Relaxed structures from a DFT study of interstitial Au in Sc2O3 (Ia-3)

They can include metastable forms and reference structures, such as a clean host or a free molecule. Learned potentials proposed many of the starting structures, and made any amorphous part.

A periodic cell (AuO48Sc32, charge +3, net moment 2 μB), relaxed in HSE06:
81
Lattice="0 0 -9.8336 0 9.8336 0 9.8336 0 0" pbc="T T T"
O 3.439 1.295 -8.901
O 6.304 3.632 -8.895
O 1.388 6.205 -8.877
O 8.407 8.505 -8.885
Au 1.242 1.244 -8.594
O 6.204 0.963 -8.452
O 8.917 1.372 -8.534
O 0.939 3.439 -8.544
O 3.626 3.994 -8.498
O 5.871 6.302 -8.539
O 4.003 8.428 -8.519
O 1.303 8.921 -8.473
O 8.551 5.832 -8.444
Sc 4.926 2.485 -7.714
Sc 9.807 7.33 -7.698
Sc 2.125 4.926 -7.355
Sc 7.005 4.926 -7.375
Sc 7.706 9.819 -7.345
Sc 3.001 9.681 -7.238
Sc 4.965 7.327 -7.004
Sc 9.68 2.602 -6.839
O 1.296 0.937 -6.4
O 3.626 5.836 -6.315
O 6.219 8.891 -6.302
O 3.995 1.341 -6.213
O 5.836 3.524 -6.214
O 8.486 4.052 -6.237
O 0.945 6.304 -6.207
O 8.894 8.456 -6.208
O 6.311 6.203 -5.853
O 8.428 1.321 -5.836
O 1.341 3.626 -5.845
O 3.603 8.486 -5.788
Sc 2.485 2.125 -4.914
Sc 7.328 2.836 -4.874
Sc 4.92 4.919 -4.92
Sc 9.831 4.958 -4.877
Sc 2.465 7.004 -4.914
Sc 7.377 7.718 -4.912
Sc 4.963 9.83 -4.882
Sc 9.807 9.816 -4.894
O 6.302 1.301 -3.969
O 3.525 3.625 -4.003
O 8.446 6.216 -3.964
O 1.397 8.55 -4.008
O 0.963 1.386 -3.634
O 8.892 3.537 -3.621
O 3.987 6.31 -3.636
O 5.875 8.445 -3.623
O 3.632 0.944 -3.536
O 6.203 3.986 -3.528
O 1.301 5.869 -3.538
O 8.554 8.901 -3.517
Sc 0.004 7.349 -2.851
Sc 4.926 2.464 -2.835
Sc 6.989 0.003 -2.49
Sc 7.718 4.927 -2.463
Sc 2.836 4.964 -2.511
Sc 2.143 9.805 -2.51
Sc 9.819 2.494 -2.134
Sc 4.928 7.376 -2.122
O 8.504 0.955 -1.434
O 4.053 3.601 -1.353
O 1.322 4 -1.411
O 6.217 5.875 -1.394
O 3.632 8.893 -1.383
O 5.831 1.396 -1.289
O 8.902 6.321 -1.286
O 0.956 8.403 -1.336
O 1.364 1.298 -0.917
O 8.457 3.631 -0.946
O 3.538 6.218 -0.948
O 6.322 8.553 -0.938
Sc 9.567 9.563 -0.28
Sc 2.605 3 -0.157
Sc 7.33 2.142 -0.033
Sc 9.817 4.945 -0.032
Sc 4.958 4.961 -0.009
Sc 7.351 6.99 -0.003
Sc 2.496 7.704 -0.021
Sc 4.947 9.806 -0.024

A periodic cell (AuO48Sc32, charge +5), relaxed in DD-RSH-CAM with forces of up to 0.32 eV/Å left:
81
Lattice="0 0 -9.8336 0 9.8336 0 9.8336 0 0" pbc="T T T"
O 3.527 1.295 -8.892
O 6.279 3.64 -8.927
O 1.406 6.197 -8.886
O 8.255 8.51 -8.724
O 8.887 1.405 -8.551
O 3.915 8.441 -8.559
O 0.952 3.534 -8.544
O 3.635 3.996 -8.477
O 6.027 6.494 -8.509
O 1.275 8.927 -8.47
O 6.191 1.001 -8.442
O 8.51 6.025 -8.252
Sc 4.856 2.454 -7.732
Sc 0.297 7.371 -7.699
Sc 2.788 0.052 -7.382
Sc 7.699 0.294 -7.379
Sc 7.05 4.617 -7.371
Sc 2.129 4.863 -7.367
Au 7.374 7.379 -7.379
Sc 4.618 7.379 -7.051
Sc 0.06 2.46 -7.017
O 6.238 8.722 -6.495
O 1.281 0.918 -6.272
O 8.558 3.914 -6.307
O 3.642 5.822 -6.279
O 3.964 1.381 -6.205
O 5.863 3.509 -6.197
O 1 6.307 -6.191
O 8.722 8.252 -6.238
O 6.496 6.239 -6.027
O 1.39 3.62 -5.857
O 3.509 8.551 -5.863
O 8.47 1.273 -5.823
Sc 2.45 2.116 -4.915
Sc 7.382 2.786 -4.863
Sc 4.843 4.82 -4.869
Sc 0.017 4.898 -4.898
Sc 2.455 7.016 -4.855
Sc 4.821 0.046 -4.843
Sc 0.047 0.073 -4.82
Sc 7.379 7.699 -4.618
O 6.272 1.28 -3.996
O 3.532 3.614 -3.971
O 1.381 8.543 -3.964
O 8.442 6.19 -3.914
O 0.945 1.383 -3.614
O 8.892 3.525 -3.62
O 3.997 6.272 -3.635
O 5.823 8.47 -3.641
O 3.614 0.944 -3.532
O 6.205 3.963 -3.535
O 1.295 5.857 -3.526
O 8.552 8.885 -3.509
Sc 4.915 2.449 -2.8
Sc 0.052 7.366 -2.787
Sc 2.117 0 -2.45
Sc 7.018 0.06 -2.455
Sc 2.799 4.915 -2.466
Sc 7.732 4.855 -2.46
Sc 0.001 2.465 -2.117
Sc 4.863 7.382 -2.127
O 8.545 0.952 -1.382
O 1.302 3.971 -1.383
O 6.198 5.863 -1.405
O 3.62 8.892 -1.389
O 5.857 1.389 -1.296
O 3.971 3.532 -1.302
O 8.926 6.278 -1.274
O 0.919 8.476 -1.28
O 3.534 6.204 -0.952
O 6.308 8.558 -1.001
O 1.385 1.302 -0.945
O 8.477 3.634 -0.919
Sc 7.37 7.051 -0.295
Sc 7.367 2.126 -0.052
Sc 4.868 4.842 -0.095
Sc 0.095 4.868 -0.073
Sc 2.461 7.731 -0.06
Sc 4.9 0.016 -0.016
Sc 0.074 0.096 -0.048
Sc 2.466 2.799 -0.001

A periodic cell (AuO48Sc32, charge +4, net moment 1 μB), relaxed in DD-RSH-CAM:
81
Lattice="0 0 -9.8336 0 9.8336 0 9.8336 0 0" pbc="T T T"
O 3.542 1.308 -8.918
O 6.292 3.636 -8.894
O 1.377 6.217 -8.86
O 8.433 8.49 -8.872
Au 1.209 1.22 -8.57
O 6.23 0.964 -8.461
O 8.825 1.395 -8.513
O 0.991 3.24 -8.535
O 3.619 4.007 -8.497
O 5.88 6.303 -8.535
O 3.997 8.423 -8.535
O 1.316 9.071 -8.544
O 8.559 5.812 -8.446
Sc 4.948 2.489 -7.715
Sc 9.777 7.291 -7.683
Sc 6.996 4.926 -7.368
Sc 2.153 4.936 -7.325
Sc 3.063 9.708 -7.271
Sc 7.691 9.797 -7.331
Sc 4.962 7.325 -7.006
Sc 9.646 2.619 -6.815
O 1.279 0.988 -6.567
O 3.621 5.837 -6.303
O 6.212 8.884 -6.297
O 3.985 1.354 -6.209
O 5.841 3.535 -6.21
O 8.473 4.063 -6.218
O 0.95 6.295 -6.204
O 8.893 8.453 -6.203
O 6.3 6.209 -5.855
O 8.444 1.315 -5.819
O 1.33 3.625 -5.845
O 3.596 8.494 -5.81
Sc 2.507 2.156 -4.898
Sc 7.318 2.837 -4.866
Sc 4.929 4.925 -4.91
Sc 9.83 4.959 -4.866
Sc 2.473 7.007 -4.912
Sc 7.363 7.706 -4.907
Sc 4.958 9.828 -4.88
Sc 9.768 9.798 -4.868
O 6.291 1.303 -3.974
O 3.529 3.624 -3.998
O 8.446 6.218 -3.957
O 1.392 8.551 -4.021
O 0.979 1.37 -3.614
O 8.89 3.541 -3.607
O 3.983 6.306 -3.631
O 5.874 8.451 -3.625
O 3.626 0.949 -3.541
O 6.206 3.983 -3.528
O 1.304 5.871 -3.533
O 8.552 8.897 -3.522
Sc 0.003 7.337 -2.855
Sc 4.929 2.467 -2.833
Sc 6.984 0.006 -2.499
Sc 7.707 4.932 -2.467
Sc 2.836 4.96 -2.5
Sc 2.158 9.766 -2.549
Sc 9.802 2.511 -2.131
Sc 4.939 7.372 -2.13
O 8.495 0.968 -1.444
O 4.062 3.61 -1.355
O 1.336 3.97 -1.38
O 6.223 5.88 -1.386
O 0.959 8.411 -1.357
O 3.632 8.889 -1.391
O 5.832 1.389 -1.304
O 8.911 6.314 -1.285
O 3.542 6.227 -0.953
O 8.466 3.64 -0.947
O 6.338 8.55 -0.948
O 1.276 1.286 -0.733
Sc 9.54 9.545 -0.319
Sc 7.301 2.162 -0.06
Sc 2.657 2.972 -0.135
Sc 9.812 4.965 -0.069
Sc 4.959 4.971 -0.009
Sc 7.345 6.992 -0.002
Sc 2.515 7.702 -0.049
Sc 4.966 9.807 -0.034

A periodic cell (AuO48Sc32, charge +3), relaxed in DD-RSH-CAM:
81
Lattice="0 0 -9.8336 0 9.8336 0 9.8336 0 0" pbc="T T T"
O 3.673 1.343 -8.982
O 6.286 3.641 -8.89
O 1.38 6.208 -8.863
O 8.442 8.504 -8.878
Au 1.21 1.187 -8.525
O 8.674 1.486 -8.48
O 1.011 3.235 -8.525
O 3.619 4.018 -8.494
O 5.883 6.307 -8.538
O 4.002 8.415 -8.548
O 1.335 9.035 -8.508
O 6.177 0.92 -8.45
O 8.562 5.818 -8.444
Sc 4.95 2.467 -7.741
Sc 9.788 7.31 -7.687
Sc 7.689 0.024 -7.369
Sc 6.992 4.925 -7.369
Sc 2.143 4.917 -7.329
Sc 3.091 9.73 -7.31
Sc 4.963 7.333 -7.009
Sc 9.595 2.599 -6.868
O 1.274 0.968 -6.522
O 3.618 5.838 -6.303
O 6.208 8.89 -6.297
O 3.979 1.365 -6.214
O 5.845 3.537 -6.206
O 8.467 4.066 -6.217
O 0.948 6.294 -6.204
O 8.896 8.464 -6.214
O 1.318 3.618 -5.851
O 6.297 6.212 -5.856
O 8.444 1.318 -5.79
O 3.587 8.501 -5.829
Sc 2.489 2.15 -4.909
Sc 7.317 2.841 -4.862
Sc 4.924 4.919 -4.915
Sc 9.832 4.948 -4.873
Sc 2.473 7.009 -4.916
Sc 7.369 7.721 -4.923
Sc 4.953 9.828 -4.887
Sc 9.78 9.804 -4.884
O 6.283 1.305 -3.984
O 3.522 3.62 -4
O 8.445 6.219 -3.96
O 1.396 8.547 -4.01
O 0.979 1.371 -3.604
O 8.892 3.543 -3.6
O 3.982 6.303 -3.631
O 5.871 8.452 -3.632
O 3.62 0.946 -3.542
O 6.203 3.985 -3.524
O 1.303 5.868 -3.532
O 8.553 8.895 -3.535
Sc 0 7.341 -2.854
Sc 4.93 2.46 -2.828
Sc 6.989 0.01 -2.501
Sc 2.834 4.949 -2.492
Sc 7.714 4.928 -2.461
Sc 2.151 9.771 -2.533
Sc 9.808 2.508 -2.119
Sc 4.942 7.374 -2.13
O 8.507 0.969 -1.454
O 4.059 3.606 -1.353
O 1.341 3.956 -1.376
O 6.226 5.877 -1.384
O 3.625 8.876 -1.402
O 5.85 1.379 -1.324
O 8.917 6.303 -1.286
O 0.944 8.416 -1.345
O 3.542 6.224 -0.954
O 6.354 8.54 -0.969
O 8.471 3.642 -0.943
O 1.292 1.263 -0.713
Sc 9.548 9.588 -0.3
Sc 2.67 2.926 -0.104
Sc 9.82 4.948 -0.059
Sc 4.969 0.002 -0.037
Sc 7.323 2.153 -0.006
Sc 4.954 4.967 -0.008
Sc 7.354 6.998 -0.005
Sc 2.512 7.703 -0.046

A periodic cell (AuO48Sc32, charge +2, net moment 1 μB), relaxed in DD-RSH-CAM with forces of up to 0.15 eV/Å left:
81
Lattice="0 0 -9.8336 0 9.8336 0 9.8336 0 0" pbc="T T T"
Sc 7.488 1.96 -9.758
Sc 2.437 7.733 -9.832
Au 4.385 5.457 -8.954
O 3.534 1.266 -8.918
O 6.322 3.573 -8.886
O 1.347 6.186 -8.916
O 8.48 8.53 -8.914
O 0.838 3.518 -8.57
O 6.22 0.903 -8.453
O 8.937 1.305 -8.513
O 8.528 5.849 -8.485
O 6.013 6.586 -8.519
O 3.97 8.464 -8.542
O 1.299 8.861 -8.463
O 3.427 3.773 -8.359
Sc 4.914 2.39 -7.703
Sc 9.823 7.362 -7.742
Sc 1.989 4.885 -7.36
Sc 7.057 4.931 -7.356
Sc 2.795 9.822 -7.397
Sc 7.736 9.787 -7.369
Sc 9.81 2.434 -7.026
Sc 4.928 7.452 -6.968
O 1.276 0.923 -6.318
O 8.513 3.968 -6.313
O 3.623 5.821 -6.328
O 6.214 8.899 -6.281
O 3.962 1.353 -6.228
O 5.857 3.526 -6.182
O 0.931 6.287 -6.225
O 8.882 8.439 -6.226
O 8.427 1.286 -5.858
O 1.338 3.594 -5.877
O 3.521 8.521 -5.866
O 6.287 6.197 -5.847
Sc 2.41 2.075 -4.967
Sc 0.013 4.907 -4.955
Sc 7.372 2.775 -4.927
Sc 4.892 4.91 -4.918
Sc 2.45 7.003 -4.928
Sc 7.375 7.733 -4.926
Sc 4.896 9.791 -4.94
Sc 9.827 9.816 -4.936
O 8.503 6.242 -4.058
O 6.262 1.267 -4.005
O 3.505 3.586 -4.029
O 1.378 8.521 -3.999
O 8.887 3.535 -3.663
O 3.563 0.863 -3.601
O 0.913 1.366 -3.636
O 1.298 5.835 -3.558
O 3.958 6.271 -3.611
O 5.855 8.437 -3.631
O 8.531 8.897 -3.542
O 6.163 3.931 -3.315
Sc 4.801 2.315 -2.964
Sc 0.034 7.387 -2.845
Sc 7.867 5.004 -2.602
Sc 7.038 0.008 -2.492
Sc 2.774 4.869 -2.494
Sc 2.087 9.801 -2.474
Sc 9.807 2.42 -2.153
Sc 4.932 7.382 -2.122
O 6.306 5.884 -1.47
O 8.55 0.916 -1.375
O 3.931 3.441 -1.386
O 1.23 3.932 -1.411
O 3.626 8.88 -1.393
O 5.887 1.594 -1.284
O 8.944 6.292 -1.349
O 0.954 8.432 -1.312
O 1.366 1.268 -0.973
O 8.207 3.637 -0.996
Sc 5.804 4.017 -0.959
O 3.503 6.202 -0.963
O 6.311 8.595 -0.988
Sc 7.441 7.085 -0.069
Sc 2.393 2.762 -0.029
Sc 9.798 4.907 -0.014
Sc 0.035 9.791 -0.01
Sc 4.899 9.828 -0.002

A periodic cell (AuO48Sc32, charge +1), relaxed in DD-RSH-CAM with forces of up to 0.23 eV/Å left:
81
Lattice="0 0 -9.8336 0 9.8336 0 9.8336 0 0" pbc="T T T"
O 6.315 3.6 -9.011
O 3.535 1.237 -8.934
O 1.39 6.166 -8.919
O 8.491 8.534 -8.927
O 8.899 1.335 -8.564
O 0.834 3.509 -8.563
O 6.224 0.91 -8.479
O 8.561 5.845 -8.494
O 6.054 6.592 -8.481
O 3.985 8.437 -8.541
O 1.319 8.843 -8.494
Au 4.433 5.397 -8.402
O 3.391 3.705 -8.232
Sc 0.008 7.364 -7.762
Sc 4.927 2.375 -7.721
Sc 7.063 4.943 -7.391
Sc 2.797 9.809 -7.418
Sc 7.748 9.814 -7.403
Sc 1.924 4.863 -7.33
Sc 9.789 2.42 -7.043
Sc 4.962 7.522 -6.932
O 1.279 0.919 -6.34
O 8.511 3.975 -6.329
O 3.544 5.83 -6.256
O 6.234 8.938 -6.278
O 3.974 1.348 -6.238
O 5.87 3.518 -6.232
O 0.885 6.28 -6.221
O 8.891 8.441 -6.245
O 8.432 1.286 -5.877
O 1.301 3.578 -5.851
O 6.282 6.212 -5.853
O 3.534 8.543 -5.859
Sc 2.43 2.075 -4.964
Sc 7.363 2.789 -4.947
Sc 4.894 4.906 -4.927
Sc 9.806 4.901 -4.941
Sc 2.443 7.009 -4.932
Sc 7.393 7.728 -4.922
Sc -0.001 9.817 -4.943
Sc 4.908 9.829 -4.924
O 6.286 1.282 -4.014
O 3.517 3.585 -4.032
O 8.47 6.21 -4.019
O 1.378 8.528 -3.999
O 8.88 3.51 -3.671
O 3.963 6.283 -3.669
O 5.861 8.45 -3.657
O 3.6 0.894 -3.578
O 0.937 1.359 -3.649
O 1.282 5.838 -3.566
O 8.544 8.88 -3.557
O 6.163 3.964 -3.435
Sc 4.879 2.355 -2.906
Sc 0.022 7.376 -2.839
Sc 2.756 4.88 -2.521
Sc 7.823 4.92 -2.548
Sc 2.103 9.799 -2.479
Sc 7.032 9.826 -2.489
Sc 4.912 7.382 -2.168
Sc 9.824 2.423 -2.146
O 6.338 5.949 -1.528
O 8.554 0.91 -1.41
O 3.883 3.372 -1.38
O 1.269 3.934 -1.411
O 3.628 8.847 -1.403
O 5.863 1.4 -1.331
O 8.946 6.283 -1.343
O 0.974 8.414 -1.317
O 3.621 6.099 -1.07
O 1.373 1.26 -0.97
O 8.412 3.608 -1.002
O 6.318 8.56 -0.992
Sc 5.289 4.541 -0.71
Sc 7.448 7.085 -0.069
Sc 7.415 2.04 -0.034
Sc 2.389 2.745 -0.006
Sc 9.817 4.894 -0.038
Sc 2.498 7.652 -0.024
Sc 0.033 9.795 -0.028
Sc 4.919 9.808 -0.027

A periodic cell (AuO48Sc32, net moment 1 μB), relaxed in DD-RSH-CAM with forces of up to 0.12 eV/Å left:
81
Lattice="0 0 -9.8336 0 9.8336 0 9.8336 0 0" pbc="T T T"
Sc 4.941 9.808 -9.807
O 6.21 3.513 -9.007
O 3.541 1.289 -8.907
O 1.401 6.244 -8.927
O 8.551 8.494 -8.947
O 8.421 5.568 -8.701
O 8.891 1.382 -8.554
O 0.952 3.535 -8.569
O 3.606 3.957 -8.46
O 5.803 6.197 -8.494
O 4.005 8.444 -8.527
O 1.403 9.006 -8.54
O 6.223 0.91 -8.445
Sc 4.872 2.412 -7.76
Sc 0.28 7.541 -7.792
Sc 6.959 4.635 -7.542
Sc 2.846 0.033 -7.366
Sc 7.775 0.011 -7.353
Sc 2.104 4.92 -7.389
Sc 0.011 2.466 -7.041
Sc 4.904 7.353 -6.975
Au 7.999 6.751 -6.749
O 1.325 0.994 -6.305
O 8.502 3.907 -6.349
O 3.59 5.852 -6.303
O 9.186 8.701 -6.332
O 3.971 1.402 -6.211
O 5.823 3.515 -6.245
O 1.008 6.348 -6.248
O 6.256 8.945 -6.197
O 8.446 1.325 -5.852
O 1.349 3.666 -5.874
O 3.533 8.554 -5.859
O 6.047 6.33 -5.565
Sc 9.766 4.982 -4.983
Sc 4.895 0.049 -4.908
Sc 0.012 0.063 -4.906
Sc 2.435 2.147 -4.926
Sc 7.36 2.812 -4.921
Sc 4.852 4.905 -4.904
Sc 2.448 7.041 -4.904
Sc 7.205 7.79 -4.632
O 6.289 1.311 -3.958
O 3.487 3.631 -3.957
O 1.38 8.569 -3.964
O 8.4 6.247 -3.906
O 8.876 3.565 -3.666
O 0.959 1.427 -3.631
O 1.249 5.873 -3.567
O 3.921 6.305 -3.592
O 3.608 0.973 -3.537
O 6.18 3.963 -3.536
O 5.74 8.54 -3.513
O 8.505 8.926 -3.515
Sc 4.898 2.471 -2.805
Sc 9.828 7.388 -2.812
Sc 2.111 0.018 -2.472
Sc 2.769 4.924 -2.48
Sc 7.708 4.904 -2.467
Sc 6.99 0.043 -2.413
Sc 9.824 2.48 -2.147
Sc 4.882 7.364 -2.07
O 8.538 0.944 -1.402
O 1.285 3.956 -1.429
O 6.195 5.858 -1.382
O 3.626 8.906 -1.374
O 5.842 1.374 -1.29
O 3.942 3.536 -1.308
O 8.897 6.301 -1.325
O 0.957 8.46 -1.311
O 1.379 1.307 -0.973
O 8.444 3.591 -0.994
O 3.513 6.211 -0.944
O 6.304 8.527 -0.911
Sc 0.011 4.903 -0.064
Sc 0.008 0.02 -0.049
Sc 7.384 2.069 -0.033
Sc 2.444 2.804 -0.018
Sc 4.866 4.907 -0.021
Sc 7.396 6.975 -0.012
Sc 2.503 7.759 -0.044

A periodic cell (AuO48Sc32, charge -1), relaxed in DD-RSH-CAM:
81
Lattice="0 0 -9.8336 0 9.8336 0 9.8336 0 0" pbc="T T T"
Sc 9.649 4.793 -9.661
Sc 4.678 5.349 -9.665
Sc 7.788 2.143 -9.587
O 3.497 1.278 -8.882
O 1.357 6.206 -8.851
O 8.425 8.568 -8.909
O 3.959 8.396 -8.565
O 1.05 3.519 -8.519
O 5.892 6.331 -8.476
O 1.297 8.872 -8.471
O 6.276 0.994 -8.444
O 9.127 1.152 -8.426
O 8.322 3.559 -8.364
O 3.617 4.052 -8.438
O 8.526 6.06 -8.388
Sc 4.845 2.426 -7.711
Sc 0.004 7.41 -7.7
Sc 2.753 0.005 -7.384
Sc 2.067 4.936 -7.353
Sc 7.176 4.905 -7.375
Sc 7.743 9.824 -7.357
Sc 9.658 2.626 -7.085
Sc 4.911 7.41 -6.98
O 1.277 0.914 -6.292
O 5.859 3.567 -6.344
O 3.595 5.906 -6.326
O 6.191 8.913 -6.301
O 3.938 1.393 -6.245
O 0.923 6.336 -6.173
O 8.864 8.475 -6.188
O 8.462 4.167 -6.03
O 8.407 1.369 -5.864
O 1.278 3.65 -5.862
O 3.506 8.559 -5.873
O 6.266 6.26 -5.816
Sc 4.89 0.015 -4.952
Sc 2.355 2.109 -4.991
Sc 4.886 4.955 -4.975
Sc 9.796 0.048 -4.928
Sc 7.348 2.868 -4.895
Sc 2.416 7.063 -4.914
Sc 7.352 7.743 -4.896
Sc 9.803 4.955 -4.827
O 6.241 1.323 -4.054
O 3.466 3.648 -4.127
O 1.332 8.564 -3.978
O 8.393 6.249 -3.9
O 3.93 6.314 -3.659
O 3.53 0.924 -3.646
O 0.896 1.409 -3.642
O 8.844 3.551 -3.585
O 6.134 4.001 -3.577
O 5.821 8.489 -3.638
O 1.25 5.921 -3.505
O 8.499 8.927 -3.521
Sc 4.78 2.439 -2.988
Sc 9.766 7.383 -2.782
Sc 2.075 0.018 -2.488
Sc 6.965 0.045 -2.454
Sc 2.716 4.913 -2.499
Sc 7.631 4.923 -2.405
Sc 4.861 7.429 -2.169
Sc 9.816 2.495 -2.128
O 5.553 1.201 -1.525
O 3.687 3.434 -1.515
O 1.198 4.002 -1.353
O 6.093 5.993 -1.375
O 3.565 8.902 -1.391
O 8.512 0.949 -1.33
O 0.914 8.435 -1.315
O 8.806 6.29 -1.249
O 8.466 3.611 -1.055
O 1.36 1.285 -0.973
O 3.386 6.267 -1.035
O 6.277 8.579 -0.945
Au 5.649 3.169 -0.385
Sc 4.896 0 -0.024
Sc 2.403 2.808 -0.037
Sc 7.366 7.084 -0.005
Sc 2.379 7.741 -0.015
Sc 0.007 9.774 -0.025

A periodic cell (AuO48Sc32, charge +3, net moment 2 μB), relaxed in DD-RSH-CAM with forces of up to 0.15 eV/Å left:
81
Lattice="0 0 -9.8336 0 9.8336 0 9.8336 0 0" pbc="T T T"
O 3.435 1.3 -8.896
O 6.299 3.629 -8.893
O 1.381 6.208 -8.876
O 8.415 8.503 -8.888
Au 1.243 1.245 -8.592
O 6.207 0.964 -8.458
O 8.927 1.365 -8.532
O 0.945 3.435 -8.539
O 3.625 3.994 -8.502
O 5.874 6.296 -8.537
O 3.999 8.436 -8.517
O 1.305 8.931 -8.481
O 8.548 5.835 -8.448
Sc 4.928 2.486 -7.712
Sc 9.806 7.33 -7.698
Sc 2.128 4.927 -7.353
Sc 7.008 4.925 -7.374
Sc 7.707 9.817 -7.345
Sc 3 9.687 -7.24
Sc 4.965 7.328 -7.007
Sc 9.686 2.6 -6.84
O 1.301 0.942 -6.404
O 3.624 5.84 -6.309
O 6.223 8.889 -6.298
O 3.995 1.336 -6.215
O 5.84 3.529 -6.217
O 8.487 4.044 -6.234
O 0.947 6.298 -6.211
O 8.891 8.46 -6.213
O 6.305 6.206 -5.857
O 8.437 1.324 -5.839
O 1.336 3.624 -5.845
O 3.606 8.487 -5.796
Sc 2.486 2.128 -4.913
Sc 7.328 2.833 -4.874
Sc 4.919 4.918 -4.921
Sc 9.83 4.958 -4.877
Sc 2.466 7.007 -4.916
Sc 7.376 7.716 -4.912
Sc 4.963 9.829 -4.881
Sc 9.807 9.814 -4.895
O 6.296 1.302 -3.966
O 3.53 3.623 -3.999
O 8.451 6.218 -3.963
O 1.392 8.548 -4.005
O 0.965 1.38 -3.631
O 8.89 3.541 -3.617
O 3.983 6.304 -3.634
O 5.877 8.45 -3.621
O 3.628 0.945 -3.541
O 6.206 3.982 -3.534
O 1.303 5.873 -3.543
O 8.551 8.898 -3.524
Sc 4.924 2.465 -2.832
Sc 0.003 7.349 -2.849
Sc 6.99 0.002 -2.49
Sc 7.716 4.927 -2.464
Sc 2.833 4.963 -2.511
Sc 2.143 9.804 -2.511
Sc 9.818 2.493 -2.133
Sc 4.928 7.375 -2.124
O 8.501 0.952 -1.426
O 4.045 3.604 -1.353
O 1.324 3.996 -1.403
O 6.219 5.876 -1.388
O 3.628 8.89 -1.379
O 5.834 1.391 -1.292
O 8.899 6.314 -1.289
O 0.953 8.411 -1.339
O 3.543 6.221 -0.95
O 1.357 1.301 -0.907
O 8.46 3.627 -0.948
O 6.315 8.55 -0.941
Sc 9.571 9.567 -0.275
Sc 2.603 2.999 -0.151
Sc 7.33 2.141 -0.034
Sc 9.815 4.944 -0.032
Sc 4.958 4.961 -0.01
Sc 7.351 6.991 -0.004
Sc 2.496 7.705 -0.022
Sc 4.945 9.807 -0.026

A periodic cell (AuO48Sc32, net moment 1 μB), relaxed in HSE06:
81
Lattice="0 0 -9.8336 0 9.8336 0 9.8336 0 0" pbc="T T T"
Sc 2.466 2.792 -9.827
Sc 0.066 4.935 -9.822
Sc 0.023 9.781 -9.827
Sc 4.906 9.77 -9.816
Sc 7.531 2.028 -9.554
O 3.529 1.264 -8.882
O 1.435 6.204 -8.875
O 8.455 8.526 -8.875
O 6.353 3.584 -8.826
O 5.872 6.267 -8.585
O 0.991 3.523 -8.515
O 3.669 3.963 -8.484
O 3.96 8.4 -8.547
O 1.306 8.861 -8.45
O 6.236 0.899 -8.418
O 9.015 1.296 -8.436
O 8.572 5.869 -8.444
Sc 4.919 2.445 -7.729
Sc 0.022 7.363 -7.718
Sc 2.147 4.91 -7.402
Sc 7.043 4.924 -7.381
Sc 2.802 9.814 -7.388
Sc 7.765 9.79 -7.325
Sc 4.924 7.349 -7.063
Sc 0.03 2.471 -6.989
O 3.631 5.875 -6.351
O 1.285 0.926 -6.3
O 8.558 3.977 -6.301
O 6.211 8.885 -6.326
O 3.959 1.381 -6.225
O 5.85 3.521 -6.234
O 0.974 6.301 -6.221
O 8.91 8.451 -6.201
O 1.409 3.624 -5.866
O 6.312 6.236 -5.906
O 3.535 8.529 -5.89
O 8.441 1.306 -5.823
Sc 2.409 2.071 -4.96
Sc 4.9 4.929 -4.982
Sc 4.911 9.813 -4.969
Sc 9.81 0.025 -4.892
Sc 7.358 2.862 -4.921
Sc 0.053 4.924 -4.938
Sc 2.472 7.033 -4.936
Sc 7.364 7.761 -4.945
O 8.539 6.315 -4.097
O 6.208 1.336 -4.038
O 3.5 3.6 -4.019
O 1.385 8.55 -3.992
O 6.319 4.268 -3.764
O 3.967 6.307 -3.654
O 3.52 0.821 -3.621
O 0.906 1.394 -3.61
O 8.955 3.628 -3.58
O 5.858 8.45 -3.64
O 1.309 5.877 -3.537
O 8.529 8.928 -3.523
Sc 4.642 2.307 -2.892
Sc 0.044 7.426 -2.846
Sc 7.807 5.195 -2.612
Sc 2.813 4.916 -2.473
Sc 2.074 9.806 -2.446
Sc 6.973 9.83 -2.44
Sc 0.005 2.477 -2.054
Sc 4.911 7.369 -2.126
Au 6.754 3.08 -1.834
O 5.563 1.152 -1.405
O 1.318 3.985 -1.397
O 6.251 5.925 -1.434
O 3.599 8.845 -1.394
O 8.498 0.88 -1.289
O 3.911 3.483 -1.335
O 8.936 6.333 -1.318
O 0.95 8.426 -1.293
O 3.568 6.166 -0.954
O 1.385 1.277 -0.94
O 6.314 8.517 -0.932
O 8.683 3.515 -0.646
Sc 4.992 4.843 -0.074
Sc 7.391 7.021 -0.001
Sc 2.486 7.688 -0.007
